* monoclinic B4 C16 Ir1 N16 Zn1 [No. 12]: r2SCAN+rVV10 E$_{form}$ 0.27 eV per atom
* quadruple perovskite LaCu$_3$Cr$_4$O$_{12}$: r2SCAN+U E$_{form}$ -2.02 eV per atom
* tetragonal Hg1 Mg1 S4 Zn2 [No. 121]: r2SCAN+rVV10 E$_{form}$ -0.94 eV per atom
* orthorhombic Al1 Bi1 Cd1 Te1 [No. 31]: r2SCAN+rVV10 E$_{form}$ -0.25 eV per atom
* monoclinic Bi1 Sc1 Se3 [No. 11]: r2SCANh E$_{form}$ -1.20 eV per atom
* cubic Ba1 Ga3 Ru1 [No. 221]: PBEsol E$_{form}$ -0.48 eV per atom
* tetragonal Ni2 Rb1 S2 [No. 139]: r²SCAN E$_{form}$ -0.73 eV per atom
* rhombohedral Bi4 S3 Te3 [No. 160]: rev-vdW-DF2 E$_{form}$ -0.32 eV per atom
* monoclinic N2 O5 Zr4 [No. 8]: r2SCAN+rVV10 E$_{form}$ -2.94 eV per atom
* monoclinic Ag4 Se5 Sn1 [No. 14]: r2SCAN+rVV10 E$_{form}$ -0.14 eV per atom
* Cu15Mg8GeO32 [P1]: r2SCAN+U E$_{form}$ -1.31 eV per atom
* SrPdIn2 [Cmcm]: r²SCAN E$_{form}$ -0.70 eV per atom
* monoclinic Ca7 Ga1 Ir16 O48 [No. 8]: r²SCAN E$_{form}$ -1.34 eV per atom
* indium orthovanadate-I: r2SCAN+rVV10 E$_{form}$ -2.29 eV per atom
* orthorhombic Au4 O5 Sb2 [No. 52]: HSE06 E$_{form}$ -0.43 eV per atom
* lanthanum chromite [No. 62]: HSE06 E$_{form}$ -3.05 eV per atom [expt.: formation enthalpy = -1536 kJ/mol (298.15 K, from solid-state cell emf measured at 875-1175 K)]
* monoclinic As1 Au1 O4 [No. 15]: r²SCAN E$_{form}$ -0.81 eV per atom
* hexagonal Ca2 In1 [No. 194]: r²SCAN E$_{form}$ -0.44 eV per atom
* tetragonal Mg2 Rh1 [No. 139]: r²SCAN E$_{form}$ -0.43 eV per atom
* rhombohedral AlS (aluminium monosulfide) [No. 166]: r2SCAN+rVV10 E$_{form}$ -1.00 eV per atom
* triclinic Au2 F8 Sn1 [No. 2]: r2SCAN+rVV10 E$_{form}$ -1.76 eV per atom
* rhombohedral Ni2 Pt1 Sn4 [No. 166]: r2SCAN+rVV10 E$_{form}$ -0.33 eV per atom
* monoclinic Bi1 Ca1 Cl1 O2 [No. 11]: r²SCAN E$_{form}$ -2.23 eV per atom
* orthorhombic Cu2 Te2 Y7 [No. 44]: r2SCAN+rVV10 E$_{form}$ -0.68 eV per atom
* TiTc2Sb [Fm-3m]: r²SCAN E$_{form}$ -0.41 eV per atom
* orthorhombic Mn1 Pa1 Si2 [No. 63]: r²SCAN E$_{form}$ -0.53 eV per atom
* ErNiSi2 [Cmcm]: r²SCAN E$_{form}$ -0.87 eV per atom
* tetragonal Cu1 Ga1 S4 Sn1 [No. 82]: r2SCAN+rVV10 E$_{form}$ -0.59 eV per atom
* monoclinic Sc5 Si1 Te5 [No. 12]: r2SCAN+rVV10 E$_{form}$ -1.31 eV per atom
* orthorhombic Mn1 Ni1 O4 Zn1 [No. 74]: r2SCAN+U E$_{form}$ -1.69 eV per atom
* rhombohedral As1 In3 Se3 [No. 160]: r2SCANh E$_{form}$ -0.64 eV per atom
* triclinic Al16 Ba7 Lu1 O32 [No. 1]: r²SCAN E$_{form}$ -3.28 eV per atom